Compound  Space group  Case  Theory  Remark  Result  lab value
hexagonal lithium peroxide  P6<sub>3</sub>/mmc  -  PET-OMat-S (machine-learned potential)  -  volume 8.3 A^3/atom  volume = 8.37 Å³/atom (diffraction)
Ti<sub>2</sub>N<sub>2</sub>O  Cmc2<sub>1</sub>  -  MACE-MPA-0 (machine-learned potential)  -  G<sub>VRH</sub> 25.73 GPa; modulus of elasticity (Hill average) 68.71 GPa; Poisson's ratio (Voigt–Reuss–Hill average) 0.335; polycrystalline longitudinal sound velocity 6.141 km s⁻¹; polycrystalline shear wave velocity 3.057 km s⁻¹; Debye characteristic temperature from elastic data 398.3 K  -
ordered Hf<sub>0.5</sub>Zr<sub>0.5</sub>GeO<sub>4</sub>  I-4  +1.6% biaxial strain in the (001) plane, other dimensions held  revTPSS  doubtful  hole effective mass (harmonic mean over directions) 3.572 m_e  -
PbHgSe<sub>2</sub>  P3m1  -  TASK  -  effective mass of electrons 0.36 m_e  -
Ga<sub>2</sub>CS  P3m1  -  PET-MAD-S 1.6 (machine-learned potential)  -  bulk modulus K 93 GPa  -
Bi2TiWO8  C2  -  PET-OMat-S+D3(BJ) (machine-learned potential)  -  bulk modulus K 141 GPa  -
SrZrFe<sub>4</sub>  F-43m  at 4 GPa  GGA-PBE  -  volume 15.6 A^3/atom  -
Hf<sub>2</sub>Ti<sub>2</sub>VN<sub>5</sub>  C2/m  -  MACE-MPA-0 (machine-learned potential)  without LO-TO splitting  highest Γ-point phonon frequency 594 cm-1  -
ordered Sn<sub>0.125</sub>Si<sub>0.875</sub>C  Pm  -1.5% biaxial strain in the (001) plane  GGA-PBE  -  volume 10.9 A^3/atom  -
ordered BaTe<sub>0.25</sub>Se<sub>0.75</sub>  Pm-3m  -  GGA-PBEsol  -  enthalpy of formation -1.95 eV per atom  -
Ba<sub>3</sub>ZrTi<sub>2</sub>O<sub>9</sub>  Pmm2  -1% uniaxial strain along [001]  MACE-MPA-0 (machine-learned potential)  -  strain energy 0.553 meV/atom; uniaxial stress (tension positive) -1.270 GPa  -
CsKAgBiBr6  F-43m  +2.25% biaxial strain in the (110) plane, other dimensions held  PET-MAD-S 1.6 (machine-learned potential)  -  strain energy 5.502 meV/atom; avg. in-plane stress (+ = tension) 1.017 GPa  -
GdRuNiSi2  I-4m2  -  GGA-PBE  -  magnetic moment 1.42 μB/atom  -
ScFe5  P6/mmm  at 2 GPa  GGA-PBE  -  lattice parameter a 4.805 Å; c 3.933 Å; mass density 6.845 g/cm^3; average nearest-neighbor distance 2.466 Å; minimum first-shell distance around Fe 2.403 Å; largest Fe–ligand distance in the first coordination shell 2.406 Å  -
ordered Ge<sub>0.25</sub>Si<sub>0.75</sub>O<sub>2</sub>  C2  -  SevenNet-l3i5+D3(BJ) (machine-learned potential)  -  volume 14.1 A^3/atom  -
CaMgFeH6  F-43m  +0.75% biaxial strain in the (110) plane  GGA-PBEsol  -  strain energy 0.223 meV/atom; avg. in-plane stress (+ = tension) 1.118 GPa  -
TiSiO4  Cmmm  -  GGA-PBEsol  -  hole effective mass (harmonic mean over directions) 1.768 m_e; G<sub>VRH</sub> 149.7 GPa; modulus of elasticity (Hill average) 375.9 GPa; Poisson's ratio (Voigt–Reuss–Hill average) 0.256; polycrystalline longitudinal sound velocity 10.36 km s⁻¹  -
ordered Al<sub>2.5</sub>In<sub>0.5</sub>N<sub>2</sub>As  Cm  -  GGA-PBEsol  -  electronic density of states near the Fermi level (within about 0.4 eV) 0.048 states/eV per atom  -
CoCu  P6<sub>3</sub>/mmc  +1.5% biaxial strain in the (0001) plane, other dimensions held  DFT-LDA  -  magnetic moment 0.81 μB/atom  -
Ni<sub>3</sub>Ag<sub>3</sub>Sn<sub>2</sub>  P-4m2  -  DFT-LDA  -  enthalpy of formation -0.03 eV per atom  -
SnBi<sub>2</sub>Te<sub>4</sub>  -  freestanding sheet  HSE06@PBE  -  theoretical band gap 1.01 eV  -
WMoO6  Amm2  at 1.5 GPa  GGA-PBE  -  effective mass of electrons 0.45 m_e  -
MgSnZn<sub>2</sub>O<sub>4</sub>  P-42m  -0.8% uniaxial strain along [001]  HSE06@PBE  doubtful: the step to a band edge, which was taken from another method's bands, may not hold here  theoretical band gap 1.48 eV  -
SnSiGeO6  P1  -4.5% biaxial strain in the (001) plane, other dimensions held  PET-OMat-S (machine-learned potential)  -  strain energy 13.49 meV/atom; avg. in-plane stress (+ = tension) -3.452 GPa  -
ordered W<sub>0.5</sub>Mo<sub>0.5</sub>N  P3m1  -4.5% biaxial strain in the (0001) plane  GGA-PBE  -  lattice parameter a 2.732 Å; c 11.82 Å; mass density 13.37 g/cm^3; average nearest-neighbor distance 2.137 Å; minimum first-shell distance around N 2.111 Å; largest N–ligand distance in the first coordination shell 2.223 Å  -
CdSnSeTe  Pmm2  -  PBE+D3  doubtful: it includes the strain energy of another functional's geometry  enthalpy of formation -0.39 eV per atom  -
half-Heusler LuAuSn  -  +1.6% uniaxial strain along [001]  PW91  -  theoretical band gap 0.00 eV  -
fluorite-type CoSi2  Fm-3m  -  GFN1-xTB (tight binding)  -  bulk modulus K 174 GPa  CoSi2 (Fm-3m): bulk modulus = 158 GPa (298 K, 660 A film on Si(100), from fitted C11 and C12, Brillouin scattering)
γ-TiCu  P4/nmm  -  r²SCAN+rVV10  -  electronic density of states near the Fermi level (within about 0.2 eV) 0.577 states/eV per atom; average v<sub>F</sub> 3.928 10⁵ m/s  -
wurtzite boron phosphide  -  +1% biaxial strain in the (0001) plane, other dimensions held  GGA-PBE  without LO-TO splitting  highest Γ-point phonon frequency 780 cm-1  unstrained BP (zinc blende, F-43m): highest zone-centre phonon = 794 cm⁻¹ (300 K, Raman scattering)
ScLuTa2O8  Imm2  -  LAK  -  hole effective mass (harmonic mean over directions) 2.215 m_e  -
CePd₂Ga₂  P4/nmm  biaxially strained by +0.75% in the (110) plane  GGA-PBEsol  -  magnetic moment 0.14 μB/atom  -